Computed values

GGA-PBE gives NbTaS₅ (space group Pm) a volume of 24.7 Å³/atom.
PET-MAD-S 1.6+D3(BJ) (machine-learned potential) predicts that H₂SeO₃ (space group P1) (at 6 gigapascals) has a volume of 8.9 Å³/atom.
GGA-PBE predicts that Hg₂Na (space group P6/mmm) has a volume of 26.1 Å³/atom. Measurements on it find a volume of 23.58 Å³/atom (diffraction).
GGA-PBEsol gives AlSb (space group F4̄3m) ([001] axis strained uniaxially by +1.5%) a volume of 29.3 Å³/atom. Measurements on unstrained AlSb (F-43m) find a volume of 28.86 Å³/atom (diffraction).
MACE-MPA-0 (machine-learned potential) gives Pb₃C₂Ge (space group P3m1) a volume of 22.6 Å³/atom.
GGA-PBEsol predicts that willemite-II Si₃N₄ has a volume of 9.6 Å³/atom. Experimentally, Si3N4 (P63/m) has a volume of 10.39 Å³/atom (150 K, diffraction).
GGA-PBE predicts that Ga₆Cr₆Zr (space group Immm) has a volume of 14.4 Å³/atom.
PET-OMAD-S (machine-learned potential) gives Pd₄Au (space group R3̄m) a volume of 15.0 Å³/atom.
vdW-DF predicts that MnAu (space group Pm-3m) (+0.5% uniaxial strain along [001]) has a volume of 17.5 Å³/atom.
GGA-PBEsol gives NiCoVSi₃ (space group R3m) ([0001] axis strained uniaxially by +2.4%) a volume of 13.0 Å³/atom.
GGA-PBE gives MoTa₂C₃ (space group I4/mmm) a volume of 11.0 Å³/atom.
GGA-PBEsol predicts that ordered CoGe₀.₄Si₀.₆ (space group C2/m) has a volume of 11.1 Å³/atom.
PBE+U gives CrPbLiF₆ (space group P3̄1c) a volume of 14.4 Å³/atom.
PET-MAD-S 1.6 (machine-learned potential) predicts that CsRbSn2I6 (space group P4/mmm) (at 2 GPa) has a volume of 43.3 Å³/atom.
GGA-PBEsol gives Ge (space group P63/mmc) a volume of 18.6 Å³/atom. In the lab, Ge (Fd-3m) shows a volume of 22.63 Å³/atom (298 K, diffraction).
GGA-PBE gives Cu₁₉Ag₂Ni₇ (space group P4/mmm) a volume of 12.0 Å³/atom.
GGA-PBE gives Pb₄Ta₃Zr₃ (space group Amm2) a volume of 22.4 Å³/atom.
GFN1-xTB (tight binding) gives ordered InP₀.₂As₀.₈ (space group I4̄) ((001) plane strained biaxially by -1%) a volume of 27.6 Å³/atom.
rigid-ion Morse (force field) gives ordered Mg₀.₆Zn₀.₄O (space group R3̄m) ([0001] axis strained uniaxially by +3%) a volume of 9.5 Å³/atom.
GFN1-xTB (tight binding) gives β-tin Si ([110] axis strained uniaxially by +1.2%) a volume of 16.9 Å³/atom. When unstrained Si (Fd-3m) is measured, the volume is 20.02 Å³/atom (diffraction).
LDA gives Nb₃Ti₂N₅ (space group P6̄m2) ((0001) plane strained biaxially by +1.6%) a volume of 10.3 Å³/atom.
r²SCAN predicts that ordered Hf₀.₂₅Zr₀.₇₅O₂ (space group Pmm2) ((010) plane strained biaxially by +1.5%) has a volume of 11.5 Å³/atom.
MACE-MPA-0 (machine-learned potential) predicts that 2H-AlAuO₂ has a volume of 11.5 Å³/atom.
GGA-PBE gives ZrPbO₃ (space group Amm2) a volume of 14.9 Å³/atom. Measurements on it find a volume of 14.36 Å³/atom (diffraction).
MACE-MPA-0+D3(BJ) (machine-learned potential) predicts that K₅RbBr₆ (space group C2/m) has a volume of 36.1 Å³/atom.
r2SCAN+rVV10 gives Zn₂Sn₃MgO₆ (space group P4mm) a volume of 16.7 Å³/atom.
PBE+D3(BJ) predicts that ZrWS₃Se (space group P3m1) ((0001) plane strained biaxially by -2.4%) has a volume of 19.2 Å³/atom.
r²SCAN predicts that TaKO₃ (space group Amm2) has a volume of 12.7 Å³/atom. As measured, TaKO3 (Pm-3m) has a volume of 12.69 Å³/atom (298 K, diffraction).
r2SCAN+D3(BJ) gives ordered In₀.₂₅Ga₀.₇₅Se (space group Cm) ((100) plane strained biaxially by -0.8%) a volume of 25.5 Å³/atom.
r²SCAN predicts that TiPbLa₂O₆ (space group P4/mmm) has a volume of 14.4 Å³/atom.
GGA-PBE gives Ti3VO8 (space group Cm) (-1.5% biaxial strain in the (001) plane) a volume of 11.9 Å³/atom.
GGA-PBEsol gives Ti (space group Fm-3m) a volume of 16.7 Å³/atom. Experimentally, Ti (P63/mmc) has a volume of 17.66 Å³/atom (diffraction).